TaTi4C5 (R-3m, no. 166) / GGA-PBE (remark: doubtful: it includes the strain energy of another functional's geometry) / formation energy -0.90 eV per atom
(010)-oriented PbTe surface (P6_3/mmc, no. 194), d_slab = 15.5 Å / optB86b-vdW / electron affinity 4.42 eV; vs lab value: PbTe (Fm-3m): electron affinity 4.6 eV (photoemission)
VCoSi (F-43m, no. 216) / GGA-PBE / hole mass (harmonic mean over directions) 0.698 m_e / shear modulus (Hill average) 105.1 GPa / Young's modulus (Hill average) 266.8 GPa / elastic constant C11 319.8 GPa / elastic constant C12 129.1 GPa
(11-20)-oriented BeZn2S3 surface (P3m1, no. 156), d_slab = 7.3 Å / GGA-PBEsol / calculated smallest direct gap 2.995 eV
ordered WS1.5Se0.5 (Cm, no. 8), nanosheet, layer count 1 / r²SCAN (remark: doubtful) / electron affinity 3.56 eV
PbSbAsO6 (P312, no. 149) / GGA-PBEsol / hole mass (harmonic mean over directions) 0.665 m_e
InGaAlAsSb2 (C222, no. 21) / r²SCAN / density 6.282 g/cm³ / mean distance to the nearest neighbour 2.743 Å / lattice constant a 7.686 Å / lattice constant b 23.23 Å / lattice constant c 3.139 Å / mean distance from In to its 6 nearest neighbours 2.989 Å
MnSe (P-3m1, no. 164) / DFT-LDA / calculated gap between filled and empty levels 0.000 eV
In5GaAs3P3 (Pm, no. 6) / PBEsol+D3(BJ) (remark: doubtful: it includes the strain energy of another functional's geometry) / formation energy -0.16 eV per atom
Zn6SeTe5 (P3m1, no. 156), neutral Te vacancy (VTe) (site 1 of 5), relative to the pure elements, supercell of 36 atoms / GGA-PBE (remark: doubtful: it includes the strain energy of another functional's geometry) / formation energy 2.06 eV
(10-10)-oriented hexagonal close-packed Y surface, d_slab = 9.3 Å / MACE-MPA-0 (machine-learned potential) / surface energy 0.07 J/m²
(11-20)-oriented ordered AlP0.5Sb0.5 surface (P3m1, no. 156), d_slab = 4.1 Å / PBE+D3(BJ) (remark: doubtful: it includes the strain energy of another functional's geometry) / surface energy 0.66 J/m²
(010)-oriented HfTiN surface (Cmmm, no. 65), d_slab = 3.7 Å / GGA-PBE / calculated band gap 0.00 eV
Al3Ni2, (0001)-oriented film, ~10 Å thick / GGA-PBEsol / lattice constant a 4.003 Å / mean distance to the nearest neighbour 2.403 Å / height between the outermost atoms 8.131 Å
GaAl2PAs2 (Pm, no. 6), neutral P interstitial (P_i), supercell size: 24 atoms / GGA-PBE (remark: doubtful: the moment doesn't fit the electron count, so bands are partly filled on this k-mesh) / calculated widest gap near the Fermi level 0.427 eV / calculated gap between filled and empty levels 0.000 eV
ordered Ba1.5Sr0.5In2O5 (P1, no. 1) / GGA-PBE / volume 17.3 Å³ per atom